DFT results

At the HSE level, O4Rb3Re (space group Imm2, no. 44) (same cell size and shape as Cs3ReO4) shows an electron band mass of 1.83 m0.
According to GGA-PBEsol, Co4NiSi5 (space group P4/m) has a V/N of 11 Å^3/atom.
At the evGW@r2SCAN level, AsGa2In4P5 (space group P3m1, no. 156) shows a calculated bandgap energy of 1.1 eV.
According to LDA+SOC, La6O12U (space group R-3, no. 148) (+1.5% (0001) biaxial strain) (remark: doubtful) has a directionally averaged hole effective mass (harmonic mean) of 3.876 m0.
At the SevenNet-l3i5 (machine-learned potential) level, InGaMgSe4 (space group R3m) shows an isotropic shear modulus μ (Hill approximation) of 9.89 GPa, an isotropic Young's modulus in the Voigt–Reuss–Hill (VRH) scheme of 26.09 GPa, an elastic modulus C11 of 57.91 GPa, an elastic modulus C12 of 28.99 GPa, an elastic modulus C13 of 11.04 GPa and an elastic modulus C33 of 25.17 GPa.
According to r2SCAN+rVV10, C3ScTl3 (space group P63/mmc, no. 194) has an enthalpy of formation of 1.0 eV/atom.
According to r²SCAN, barium titanium selenide (space group P4mm, no. 99) has a density of states within about 0.2 eV of the Fermi energy of 0.136 states/eV per atom.
According to GGA-PBEsol, CoPdPtRu (space group Pmmm, no. 47) (same cell size and shape as FeCoPtPd) has a ⟨dNN⟩ of 2.635 Å and an average Ru-site bond length (12 nearest neighbors) of 2.642 Å.
According to GGA-PBEsol, SnPtS4 (space group P-4m2) (+3% uniaxial strain along [001], other dimensions held) has an energy difference ΔE with respect to the unstrained lattice of 3.963 meV/atom and a uniaxial stress (+ tensile, − compressive) of 2.022 GPa.
According to SCAN, PtPdSi2 (space group P21/m) (-2% biaxial strain in the (100) plane) has a calculated bandgap energy of 0.0 eV.
According to GGA-PBEsol, distrontium silicate (space group I4/mmm, no. 139) has an elastic modulus C13 of 88.71 GPa, an elastic modulus C33 of 253.7 GPa, an elastic modulus C44 of 74.48 GPa, a Poisson's ratio νH in the Hill approximation of 0.248, a longitudinal sound velocity vl (polycrystalline) of 6.896 km s⁻¹ and a polycrystalline shear wave velocity of 3.992 km s⁻¹.
At the r²SCAN level, Nb2TaMo6 (space group C2/m) (-1.5% uniaxial strain along [100]) shows a lattice parameter along the a axis of 12.97 Å, a length of lattice vector b of 4.530 Å, a lattice parameter c of 5.337 Å, a mass per unit volume of 10.68 g/cc, a ⟨dNN⟩ of 2.712 Å and a shortest Mo–neighbor distance in the first coordination shell of 2.705 Å.
At the GGA-PBEsol level, AsCuNb6P (space group P-6, no. 174) shows a V/N of 16 Å^3/atom.
At the PET-OMat-S (machine-learned potential) level, ScCoTiSi2 (space group C2/m) (+3% biaxial strain in the (100) plane, other dimensions held) shows an energy difference ΔE with respect to the unstrained lattice of 25.33 meV/atom and a mean in-plane stress (negative in compression) of 8.417 GPa.
At the r²SCAN level, CaCo2Pb2 (space group I4/mmm, no. 139) shows a density of states within about 0.2 eV of the Fermi energy of 0.460 states/eV per atom, an isotropic shear modulus μ (Hill approximation) of 27.45 GPa, an isotropic Young's modulus in the Voigt–Reuss–Hill (VRH) scheme of 73.28 GPa, an elastic modulus C11 of 107.4 GPa, an elastic modulus C12 of 51.09 GPa and an elastic modulus C13 of 58.69 GPa.
According to LDA (VWN), Al2CuNiRu2 (space group P4mm, no. 99) has a density of states within about 0.4 eV of the Fermi energy of 0.855 states/eV per atom.
At the DFT-LDA level, Ti2TaNbCo2Al10 (space group I4/mmm) shows a calculated bandgap energy of 0.0 eV.
According to evGW@r2SCAN, K2TlNbO4 (space group I-42m) has a calculated direct band gap of 5.906 eV.
According to HSE06+BSE, ilmenite-type zinc metasilicate (space group R-3, no. 148) (-1% (10-10) biaxial strain) has a 589 nm refractive index with excitonic contributions included of 1.923. As measured, unstrained ZnSiO3 (amorphous) has a refractive index of 1.65 (at 589 nm).
According to PET-OMAD-S (machine-learned potential), As3Ga2K2 (space group P21/c, no. 14) has a V/N of 26 Å^3/atom. In the lab, As3Ga2K2 (P21/c) shows a volume of 25.95 Å³/atom (diffraction).
At the SevenNet-l3i5 (machine-learned potential) level, CdZn3O4 (space group R-3m) shows an enthalpy of formation of -1.2 eV/atom.
At the PET-OMAD-S (machine-learned potential) level, Si4Ti3V2 (space group P21/c, no. 14) shows a bulk modulus K of 154 GPa.
At the HSE level, Ba2GeHg4O14Si3 (space group Pm, no. 6) shows a calculated bandgap energy of 2.4 eV.
At the PET-OMat-S (machine-learned potential) level, Ni5PtTaTi (space group Pmm2, no. 25) shows a bulk modulus K of 203 GPa.